DFT results

Q: What does HSE06 give for Cu₂CdSiTe₄ (space group I4̄2m, tetragonal) (lattice parameters set to Cu₂ZnSiTe₄ values)?
A: The calculated lowest direct bandgap is 1.485 eV.

Task: estimate the r2SCAN result for cesium potassium silver phosphide (Cs₃KAg₂P₂) (space group Pm, monoclinic) (remark: without LO-TO splitting).
Answer: highest phonon wavenumber at q = 0 (without LO–TO splitting) 284 cm^-1

Task: estimate the HSE06 result for KTlSr2Br6 (space group R3).
Answer: theoretical density 3.760 g/cm3, mean NN distance 3.100 Å, a 8.118 Å, lattice parameter c 20.85 Å and mean Sr-site bond distance (CN = 6) 3.059 Å

Q: What does r2SCAN give for AgCuNi2O4 (space group P-6m2)?
A: The mean density of states in a window of roughly ±0.2 eV centred on EF is 0.417 states/eV per atom, the electron spin polarization in an energy window around EF is 100 %, the Voigt–Reuss–Hill shear modulus is 32.03 GPa, the Young's modulus E in the Hill approximation is 90.37 GPa, the elastic stiffness coefficient c11 is 183.9 GPa and the elastic stiffness coefficient c12 is 145.1 GPa.

Q: What does SevenNet-0+D3(BJ) (machine-learned potential) give for indium tungsten oxide (In₂WO₆) (space group P3̄1m, trigonal)?
A: The Voigt–Reuss–Hill shear modulus is 81.88 GPa, the Young's modulus E in the Hill approximation is 215.2 GPa, the elastic stiffness coefficient c11 is 307.7 GPa, the elastic stiffness coefficient c12 is 158.8 GPa, the elastic stiffness coefficient c13 is 146.9 GPa and the elastic stiffness coefficient c33 is 236.1 GPa.

Q: What does r2SCAN give for zirconium monogermanide (space group Cmcm, orthorhombic) ((001)-plane biaxial strain: +3%)?
A: The softest optical mode frequency at q = 0 (negative if unstable) is 89.02 cm^-1.

Task: estimate the PBEsol result for BiNbO4 (space group C2/c) (-1% biaxial strain in the (001) plane).
Answer: energy relative to the unstrained structure 1.582 meV atom⁻¹ and average in-plane stress (tensile positive) -2.013 GPa

Q: What does r2SCAN+D4 give for Cd₃BAsO₃ (space group P6₃/mmc, hexagonal) (lattice parameters set to Ca₃BAsO₃ values)?
A: The calculated bandgap is 0.00 eV.

Q: What does HSE06 give for cesium orthovanadate (space group Imm2, orthorhombic)?
A: The calculated lowest direct bandgap is 4.978 eV.

When unstrained Lu (P63/mmc) is measured, the band gap is 0 eV (a metal, no gap).
Q: What does HSE06 give for hexagonal close-packed lutetium ((112̄0)-plane biaxial strain: +3%)?
A: The calculated bandgap is 0.00 eV.

Q: What does PBEsol give for Li3InAl2S6 (space group I-4)?
A: The bulk elastic modulus is 45 GPa.

Q: What does HSE06 give for gallium niobate (space group F4̄3m, cubic)?
A: The bulk elastic modulus is 97 GPa.

Q: What does r2SCAN give for B33 NiTi ((001)-plane biaxial strain: -0.5%)?
A: The first-shell Ni bond distance (max.) is 2.883 Å and the perpendicular strain ε⊥ along the (001) normal is 0.572 %.

Task: estimate the HSE06 result for Ta₈Al intermetallic (space group I4/mmm, tetragonal) ((001)-plane biaxial strain: +1%).
Answer: mean atomic volume 18.0 A^3/atom

Q: What does r2SCAN give for Ti₃C₂V (space group P6₃/mmc, hexagonal)?
A: The E_f is -0.62 eV per atom.

In experiments on CsNaS (P4/nmm), the volume is 30.43 Å³/atom (diffraction).
Task: estimate the r2SCAN result for CsNaS (space group P42/mmc).
Answer: mean atomic volume 37.0 A^3/atom